DFT results

formula & symmetry & case & method & volume per atom [A^3/atom] & observed \\
\hline
CoWF6 & R-3 & - & HSE06 & 14.2 & - \\
MoZr$_2$Se$_3$Te$_3$ & P3m1, #156 & - & r2SCAN+rVV10 & 26.2 & - \\
ZrAs2O6F2 & P-3m1 & - & HSE06+D3 & 15.5 & - \\
NbRu2 & Fd-3m & - & HSE06 & 15.1 & - \\
MgTe & Fm-3m & - & SevenNet-0 (machine-learned potential) & 26.7 & MgTe (P63mc): volume 33.00 Å³/atom (diffraction) \\
SnFBr & C2/m, #12 & at 4 GPa & LDA & 18.7 & - \\
ordered Sn$_{0.4}$Si$_{0.2}$Ge$_{0.4}$ & Imm2, #44 & - & SOGGA11 & 26.7 & - \\
Cu$_3$ZnLa$_2$ & Pmm2, #25 & - & PBEsol & 20.3 & - \\
PtTa$_4$ & C2/m, #12 & - & PBEsol & 17.0 & - \\
ordered Hf$_{0.5}$Ti$_{0.5}$Ag & P4mm, #99 & - & WC & 17.7 & - \\
MoLuO$_4$Br & P$\bar{1}$, #2 & -1.6% uniaxial strain along [001] & PET-OMAD-S (machine-learned potential) & 17.3 & - \\
NbCuO$_3$ & C2/m, #12 & - & PET-MAD-S 1.6 (machine-learned potential) & 13.6 & volume 13.54 Å³/atom (diffraction) \\